compound, symmetry, case, method, remark, result, measured
(010)-oriented orthorhombic Na2LiN3O6 surface, Imm2, 5.1-Å-thick slab, PBEsol, -, calculated E_gap 2.36 eV, -
Li5AlO4, Pmmn, -, r2SCAN, -, lattice parameter a 6.266 Å; length of lattice vector b 6.366 Å; unit-cell parameter c 4.585 Å; mass density 2.282 g/cc; average nearest-neighbor distance 1.842 Å; minimum distance between any two atoms 1.760 Å, "a = 6.302, b = 6.42, c = 4.62 Å (diffraction, on the paper's own axes); Li5AlO4 (phase not stated): density 2.22 g/cm³"
(010)-oriented monoclinic cesium potassium rubidium sulfide Cs2KRbS6 surface, Cm, 11.4-Å-thick slab, LDA, doubtful: it includes the strain energy of another functional's geometry, E_surf 0.31 J m-2, -
CuSnO2, P4mm, "sheet, 1 layer", rev-vdW-DF2, -, E_form -0.90 eV per atom, -
(010)-oriented monoclinic scandium indium nitride Sc3InN4 surface, C2/m, 6.4-Å-thick slab, PBEsol, -, E_surf 2.39 J m-2, -
rhombohedral manganese zinc selenide MnZn4Se5, R3m, "Br on the Se site (Br_Se) (site 1 of 5), Br doping level: 6.67%", PBE, -, "lattice parameter a 4.058 Å; unit-cell parameter c 50.22 Å; doped-site bond distance d_avg, averaged over the 4 nearest neighbours 2.731 Å; lattice volume change on a per-atom basis -0.281 %", -
trigonal TaSiC2, P3m1, "neutral Si antisite on the C site (Si_C) (site 5 of 6), supercell of 36 atoms", PBE, -, average DOS within approximately ±0.4 eV of the Fermi level 0.301 states/eV per atom, -
(100)-oriented orthorhombic TaNbAsP surface, Imm2, 8.3-Å-thick slab, LDA, -, average nearest-neighbor distance 2.471 Å; slab thickness between the outermost nuclei 6.893 Å; minimum distance between any two atoms 2.342 Å, -
(100)-oriented monoclinic GeSiN2O surface, P21, 4.8-Å-thick slab, PBE+D3(BJ), doubtful: it includes the strain energy of another functional's geometry, E_surf 1.78 J m-2, -
monoclinic Ga2Al3Sb4As, Cm, "neutral native Al interstitial (Al_i), 30-atom simulation cell, with respect to the elemental phases", PBE, -, E_form 1.52 eV, -
W2S3Se, P3m1, "Fe substituting for W (next to 6 S), under +1% of biaxial strain in the (0001) plane, 1 in 8", MACE-MPA-0+D3(BJ) (machine-learned potential), -, substitutional energy 2.12 eV, -
(11-20)-oriented rhombohedral Ni-Cu-Al compound NiCu2Al4 surface, R3m, 5.5-Å-thick slab, r²SCAN+rVV10, -, calculated E_gap 0.00 eV, -